According to DFT-PBEsol, cubic ZrNbV<sub>4</sub> [F-43m] has a volume of 15.3 Å³ per atom.
At the MACE-MPA-0 (machine-learned potential) level, orthorhombic Ni<sub>2</sub>Al [Cmc2<sub>1</sub>] (at p = 10 GPa) shows a volume of 11.3 Å³ per atom.
At the DFT-r2SCAN level, cubic Tl<sub>4</sub>SbBi<sub>3</sub> [P-43m] shows a volume of 40.2 Å³ per atom.
According to HISS, rhombohedral Sn<sub>3</sub>NO<sub>4</sub>F<sub>3</sub> [R3] (at p = 2.5 GPa) has a volume of 15.9 Å³ per atom.
When NiSi2 (Fm-3m) is measured, the volume is 13.17 Å³/atom (diffraction). At the DFT-HSE06 level, tetragonal nickel disilicide (NiSi<sub>2</sub>) [P4/mmm] shows a volume of 13.0 Å³ per atom.
At the DFT-r2SCAN level, Ag2SnGeAs2 [P1] shows a volume of 23.6 Å³ per atom.
Measurements on ZnCO3 (R-3c) find a volume of 9.39 Å³/atom (diffraction). At the DFT-r2SCAN level, smithsonite (zinc carbonate) [R-3c] shows a volume of 9.3 Å³ per atom.
According to DFT-PBEsol, MgCdCuInSe4 [Cm] has a volume of 25.6 Å³ per atom.
At the DFT-r2SCAN level, hexagonal LaSbAs [P-6m2] shows a volume of 27.7 Å³ per atom.
According to MACE-MPA-0 (machine-learned potential), CsCdTlCl6 [P312] has a volume of 37.4 Å³ per atom.
According to rVV10, monoclinic AuPS<sub>2</sub> [Cm] has a volume of 22.5 Å³ per atom.
At the PET-OMat-S (machine-learned potential) level, cubic Zr<sub>3</sub>SnO [Pm-3m] shows a volume of 18.3 Å³ per atom.
According to r²SCAN+D3(BJ), trigonal Zr<sub>3</sub>S<sub>3</sub>Se<sub>2</sub>Te [P3m1] has a volume of 24.9 Å³ per atom.
According to DFT (LDA), rhombohedral Rb<sub>3</sub>K<sub>2</sub>AgBi<sub>2</sub> [R-3m] has a volume of 37.3 Å³ per atom.
At the DFT-PBEsol level, AuAsTe4 [C2/m] (+0.75% uniaxial strain along [100]) shows a volume of 26.1 Å³ per atom.
At the DFT (LDA) level, rhombohedral HfZrSnS<sub>6</sub> [R3] (at p = 1 GPa) shows a volume of 20.8 Å³ per atom.
Measurements on unstrained WOCl4 (I4) find a volume of 23.94 Å³/atom (diffraction). According to r²SCAN+rVV10, WOCl4 [I4] (-1% biaxial strain in the (001) plane) has a volume of 22.7 Å³ per atom.
At the DFT (LDA) level, trigonal CsKNaAs [P-3m1] shows a volume of 33.1 Å³ per atom.
At the SevenNet-0+D3(BJ) (machine-learned potential) level, monoclinic ordered Hf<sub>0.5</sub>Zr<sub>0.5</sub>S<sub>2</sub> [P2/m] (uniaxial [010] strain of -3%) shows a volume of 21.3 Å³ per atom.
According to DFT-r2SCAN, tetragonal Ca<sub>2</sub>NiIn [P4/mmm] has a volume of 23.8 Å³ per atom.
According to HISS, BaSrAsI [R3m] has a volume of 38.9 Å³ per atom.
According to r²SCAN+rVV10, rhombohedral CoPtGe<sub>2</sub>Si<sub>2</sub> [R-3m] has a volume of 15.1 Å³ per atom.
According to DFT-PBEsol, tetragonal Sr<sub>2</sub>Ag [I4/mcm] has a volume of 36.1 Å³ per atom.
At the DFT (LDA) level, AgHg2GaS4 [I-42m] (-1% biaxial strain in the (001) plane) shows a volume of 22.4 Å³ per atom.
According to DFT (LDA), tetragonal Cs<sub>2</sub>GeF<sub>2</sub>Cl<sub>4</sub> [I4/mmm] ((001) biaxial strain, ε = +1%) has a volume of 25.4 Å³ per atom.
At the DFT-PBEsol level, Rb2Na2TiTe4 [C222] shows a volume of 39.7 Å³ per atom.
According to HSEsol+SOC, monoclinic Al<sub>4</sub>BAs<sub>3</sub>Sb<sub>2</sub> [Cm] has a volume of 22.7 Å³ per atom.
As measured, GeO2 (P42/mnm) has a volume of 9.20 Å³/atom (diffraction). At the DFT (LDA) level, trigonal germanium dioxide (GeO<sub>2</sub>) [P-3m1] shows a volume of 10.6 Å³ per atom.
According to DFT-HSE06, Zr3PdZn2 [P4/mmm] has a volume of 18.5 Å³ per atom.
According to BEEF-vdW, rhombohedral Zr<sub>2</sub>Ti<sub>3</sub>Al [R-3m] has a volume of 19.1 Å³ per atom.
According to DFT-r2SCAN, Ca6Al3GaAs8 [P1] has a volume of 24.2 Å³ per atom.
According to DFT-PBEsol, orthorhombic HfTi<sub>2</sub>V<sub>6</sub>Mn<sub>3</sub> [Immm] has a volume of 13.3 Å³ per atom.